Simulation summary

Formula  Space group  Case  Theory  Remark  Result  experimental value
Ga-I  -  (010) facet, 11.5 Å film  PET-OMat-S (machine-learned potential)  -  surface energy 0.70 J/m2  Ga (Cmce): mean surface energy 0.767 J/m² (283 to 293 K)
chalcopyrite AlCuS2  -  -  MACE-MPA-0 (machine-learned potential)  -  volume 18.8 Å³/atom  volume 18.38 Å³/atom (diffraction)
β-cristobalite SiO2  I-42d  (110) surface, 7.1 Å film  PBE0@PBE  -  computed smallest direct gap 6.418 eV  bulk SiO2 (P42/mnm): optical gap 8.75 eV (single crystal, 290 K, optical absorption threshold)
GaAl3O6  R3  Si substituting for Al (site 3 of 3), 8.33% Si  PBEsol  -  lattice constant a 4.851 Å; lattice constant c 13.16 Å; mean distance from the doped site to its 6 nearest neighbours 1.828 Å; change in volume per atom 1.098 %  -
AlP  I-4m2  Pb substituting for Al, under -0.8% of biaxial strain in the (001) plane, 25% Pb  r²SCAN  -  computed gap between filled and empty levels 0.000 eV  -
Si3CGe2  P3m1  (11-20) facet, 5.5 Å film  PBE  -  density of states within about 0.2 eV of the Fermi level 0.422 states/eV per atom  -
SnGe3O8  P2/m  -  SevenNet-0 (machine-learned potential)  -  volume 10.4 Å³/atom  -
Ga4CdMgO8  F-43m  -  MACE-MPA-0+D3(BJ) (machine-learned potential)  -  volume 11.1 Å³/atom  -
Cd5S4Se  R3m  (11-20) surface, 6.2 Å film  PBEsol  -  computed band gap 1.69 eV  -
SnC  P63mc  Ga substitutional on Sn (site 2 of 2), 1 in 16  PBEsol  -  computed widest gap near the Fermi level 0.948 eV; computed gap between filled and empty levels 0.000 eV  -
Zr2CN  R-3m  -  r²SCAN  -  lattice constant a 3.291 Å; lattice constant c 32.22 Å  -
WZrS3Se  P3m1  neutral S-on-Se antisite, 24-atom cell, from the pure elements  rev-vdW-DF2  -  formation energy -0.66 eV  -
Ta4ZrC5  Immm  (010) facet, 6.8 Å film  PBE  -  work function 3.36 eV  Ta0.8Zr0.2C (alloy): work function 4.01 eV (polycrystal, 1800 K, effective work function for A = 120 A/cm2/K2, vacuum hot-pressed, thermionic emission)
RuCoNi2Ge4  Pm  neutral Co vacancy (site 2 of 2), 32-atom cell, from the pure elements  r²SCAN  doubtful: it includes the strain energy of another functional's geometry  formation energy 0.71 eV  -
NiPd  R-3m  (11-20) facet, 4.0 Å film  LDA  -  net magnetic moment 0.57 μB/atom  -
Ni2GeSi  P21  (100) facet, 13.6 Å film  RPBE  -  work function 4.32 eV  -